* Rb2K2BeAs2 (space group R-3m), (11-20) surface, 11.4 Å film: hybrid DFT (HSE06) calculated bandgap 0.96 eV
* Ti2MoGe2Si4 (space group C222), (001) surface, 19.6 Å film: r²SCAN+SOC calculated bandgap 0.00 eV
* Ga2InAsSb2 (space group No. 8): hybrid DFT (HSE06) calculated bandgap 0.35 eV
* SnSi2O6 (space group No. 21): hybrid DFT (HSE06) calculated bandgap 5.28 eV
* Ag2BeGeTe4 (space group No. 42): hybrid DFT (HSE06) calculated bandgap 0.00 eV
* ZnPt5Ta4(101) surface (space group No. 123), 5.6 Å film: hybrid DFT (HSE06) calculated bandgap 0.00 eV
* NdP (space group Fm-3m), (001) surface, 11.5 Å film: DFT (PBEsol) calculated bandgap 0.00 eV
* AgRb2PS4(100) surface (space group No. 2), 11.5 Å film: hybrid DFT (HSE06) calculated bandgap 3.39 eV; vs expt.: bulk AgRb2PS4 (P-1): band gap = 2.6 eV (298 K, diffuse reflectance)
* Pb2CaO2Cl2 (space group No. 12), nanosheet, 2 layers: hybrid DFT (HSE06) calculated bandgap 3.74 eV
* Rb2GeClBr3 (space group No. 71): evGW0@r²SCAN calculated bandgap 2.36 eV
* IrTi2Ge2(101) surface (space group No. 128), 9.6 Å film: DFT (PBEsol) calculated bandgap 0.00 eV
* Ni2YGe(10-10) surface (space group No. 194), 7.0 Å film: hybrid DFT (HSE06) calculated bandgap 0.00 eV
* Pb2SrTe2Se (space group No. 12): HISS calculated bandgap 1.90 eV
* ordered SrCuSc0.75Al0.25N (space group No. 107): DFT (r2SCAN) calculated bandgap 0.00 eV
* WRbCl6(11-20) surface (space group No. 166), 14.2 Å film: hybrid DFT (HSE06) calculated bandgap 0.00 eV
* RhAsP (space group P21/c), (001) surface, 8.2 Å film: optB86b-vdW calculated bandgap 0.00 eV
* NiSn2F6 (space group No. 147), nanosheet, 1 layer: HISS calculated bandgap 5.67 eV
* WNb2 (space group No. 139): hybrid DFT (HSE06) calculated bandgap 0.00 eV
* Cu2GeS2Te(100) surface (space group No. 44), 7.8 Å film: HSEsol calculated bandgap 1.14 eV
* Ba2NiF6, (0001) film, about 9 Å thick (on the ordered crystal's own axes), with Pb for the outermost Ba: HISS calculated bandgap 6.81 eV
* AuPd3 (space group No. 139): DFT (LDA) calculated bandgap 0.00 eV
* In5AgLa6, slab model of the (010) surface, about 8 Å thick ({110} on the underlying cubic axes): DFT (r2SCAN) calculated bandgap 0.00 eV
* MoPbCaO5 (space group No. 44): DFT (LDA) calculated bandgap 2.28 eV
* Ta6Ru5Rh, (100) film, about 12 Å thick ({110} on the underlying tetragonal axes), with Fe for the outermost Ru: hybrid DFT (HSE06) calculated bandgap 0.00 eV
* Mo5Nb2Ta (space group No. 69): hybrid DFT (HSE06) calculated bandgap 0.00 eV
* GeSSe (space group No. 14), nanosheet, 2 layers: DFT (LDA) calculated bandgap 1.97 eV
* FeNi2 (space group I4/mmm), (110) surface, 8.7 Å film: DFT (PBEsol) calculated bandgap 0.00 eV
* Li2O(101) surface (space group No. 136), 10.0 Å film: sX-LDA calculated bandgap 4.08 eV; vs expt.: bulk Li2O (Fm-3m): band gap = 8.0 eV
* La5Nb2O12 (space group C2/m): hybrid DFT (HSE06) calculated bandgap 0.00 eV
* Sr6TiO8 (space group Fm-3m): HSEsol calculated bandgap 4.60 eV
* Zr2BTe(11-20) surface (space group No. 194), 9.0 Å film: hybrid DFT (HSE06) calculated bandgap 0.00 eV
* Hf2Zn2Ga (space group Cmmm): HSE12+SOC calculated bandgap 0.00 eV